tetragonal ordered Mg₀.₅Cd₀.₅Se (1 1 0) surface (space group I4̄2d), 10.6 Å film | PBE0@PBE | calculated min. direct gap: 3.523 eV
t-HfO₂ (1 0 0) surface, 7.1 Å film | PBE | calculated min. direct gap: 3.817 eV; vs experiment: bulk HfO2 (monoclinic, P21/c): smallest direct gap 5.61 eV (powder, 300 K, diffuse reflectance)
orthorhombic ordered Ga₀.₂Al₀.₈As (1 0 0) surface (space group Imm2), 8.1 Å film | PBE | calculated min. direct gap: 1.195 eV
monoclinic ordered Mg₀.₅Zn₀.₅I₂ (space group P2/m), 2D sheet, 2 layers | HSE06@PBE | calculated min. direct gap: 3.181 eV
hexagonal ZnSe | GLLB-SC | calculated min. direct gap: 2.437 eV; vs experiment: band gap 2.8 eV (wurtzite, 0 K, direct)
LaYO3 (space group P-3m1), (11-20) surface, 5.7 Å film | PBEsol | calculated min. direct gap: 2.594 eV
trigonal MgCdZnO₃ (112̄0) surface (space group P3m1), 9.3 Å film | PBEsol | calculated min. direct gap: 0.725 eV
trigonal BAlN₂ (space group P3m1) | PBEsol | calculated min. direct gap: 4.956 eV